Q: What does vdW-DF-cx give for Cd substituting for In in Ca2PdIn in P4/mmm (1 in 8) (remark: doubtful: it includes the strain energy of another functional's geometry)?
A: The ΔE_sub is 0.18 eV.

Q: What does HSE06 give for the (11-20) surface plane of SnVO2 in R-3m (slab thickness = 6.1 Å) (remark: doubtful)?
A: The spin polarization near the Fermi level is 52.27 %.

Task: estimate the LDA result for AlB2-type tantalum diboride in P6/mmm.
Answer: electronic DOS in a window of about ±0.4 eV centered on the Fermi energy 0.313 states/eV per atom

Task: estimate the HISS result for PtMo4Ta5 in P4/mmm.
Answer: theoretical energy gap 0.00 eV

Task: estimate the r2SCAN+rVV10 result for a Cu_Sb center (5-fold site) in stibnite (antimony trisulfide) (substitution level 1/16).
Answer: theoretical largest eigenvalue gap in the neighborhood of the Fermi level 1.038 eV and theoretical energy of the lowest unoccupied state relative to the highest occupied state 0.000 eV
In the lab, undoped Sb2S3 (Pnma) shows a band gap of 1.62 eV.

Q: What does r²SCAN give for the (110) surface plane of Au2ScMg in Fm-3m (slab thickness = 14.0 Å)?
A: The electronic DOS in a window of about ±0.2 eV centered on the Fermi energy is 0.534 states/eV per atom.

Q: What does HISS give for a Pb_Sn center (site 1 of 2) in Sn3In5 in P4/mmm (dopant: Pb, 16.7%)?
A: The electronic DOS in a window of about ±0.4 eV centered on the Fermi energy is 0.425 states/eV per atom.

Task: estimate the LDA result for the (11-20) surface plane of SnZr4C2Sb in P-6m2 (slab thickness = 5.1 Å) (remark: doubtful: it includes the strain energy of another functional's geometry).
Answer: surface formation energy 2.08 J/m²

Q: What does r2SCAN+D3(BJ) give for the (100) surface of Zn3SSeTe in Imm2 (6.0 Å film)?
A: The electron affinity (EA) is 3.52 eV.

Q: What does PBEsol give for AlCr in Pnma?
A: The cell parameter a is 8.480 angstrom, the lattice constant b is 4.117 angstrom and the cell length c is 5.790 angstrom.

Task: estimate the HSE06 result for a neutral H_i center in ordered La3SnTe1.5S0.5 in P-1 (supercell of 36 atoms).
Answer: electronic DOS in a window of about ±0.4 eV centered on the Fermi energy 0.302 states/eV per atom

Q: What does HSE06 give for a neutral V_F center (site 2 of 2) in Pd2RbF5 in Imma (32-atom supercell, referenced to the pure elements) (remark: doubtful: it includes the strain energy of another functional's geometry)?
A: The formation energy E_f is -0.29 eV.

Task: estimate the rev-vdW-DF2 result for an isolated sheet of tungsten ditelluride (WTe2) in Pmn2_1 (2-layer stack).
Answer: work function φ 4.61 eV
In the lab, WTe2 (Pmn21) shows a work function of 4.9 eV ((001) face, laser ARPES).

Task: estimate the PBEsol result for the (001) surface plane of gamma-lithium iron(III) oxide (slab thickness = 4.1 Å).
Answer: electronic DOS in a window of about ±0.2 eV centered on the Fermi energy 0.370 states/eV per atom, spin polarization near the Fermi level -33.92 % and largest local spin magnetic moment μ_spin 3.468 Bohr magnetons

Q: What does r²SCAN give for InZn4Pt3Sr2 in C222?
A: The cell parameter a is 5.945 angstrom, the lattice constant b is 5.978 angstrom and the cell length c is 11.40 angstrom.

Q: What does HSE06 give for the (001) surface plane of PdRb2H2 in I4/mmm (slab thickness = 19.0 Å)?
A: The theoretical lowest direct band-gap energy E_dir is 2.002 eV.

Task: estimate the MS2 result for the (10-10) surface plane of RhNaRb2Cl6 in P-3m1 (slab thickness = 12.0 Å) (remark: doubtful: it includes the strain energy of another functional's geometry).
Answer: surface formation energy 0.11 J/m²

Q: What does PBEsol+DMFT give for an Al_Fe center in iron phosphate (FePO4) in C222_1 (substitution level 1/4) (remark: not the ground state)?
A: The maximum long-time d-shell magnetic moment in the paramagnetic phase is 4.705 Bohr magnetons and the highest instantaneous on-site magnetic moment of the d electrons is 4.732 Bohr magnetons.

Task: estimate the r²SCAN result for β-YF3-type gadolinium fluoride.
Answer: largest local spin magnetic moment μ_spin 6.942 Bohr magnetons

Task: estimate the HISS result for the (11-20) surface plane of ordered In0.25Al0.75P0.25As0.75 in P3m1 (slab thickness = 4.0 Å).
Answer: electron affinity (EA) 3.47 eV

Q: What does rVV10 give for a sheet of MnCr2O8 in P-3 (1 layer)?
A: The ionisation energy is 8.53 eV.

Task: estimate the PET-OMat-S (machine-learned potential) result for Ga4Mo2Zr in I4/mmm.
Answer: VRH shear modulus G 85.80 GPa, VRH Young's modulus 214.4 GPa, C11 247.8 GPa, C12 116.0 GPa, C13 64.95 GPa and C33 295.7 GPa

Task: estimate the PET-OMat-S (machine-learned potential) result for a Si_Al center (site 2 of 2) in ordered In0.25Ga0.25Al0.5P in I-4 (substitution level 1/10).
Answer: ΔE_sub 1.15 eV

Q: What does r²SCAN give for Ti5N2 in P-1?
A: The cell parameter a is 4.997 angstrom, the lattice constant b is 5.723 angstrom and the cell length c is 7.080 angstrom.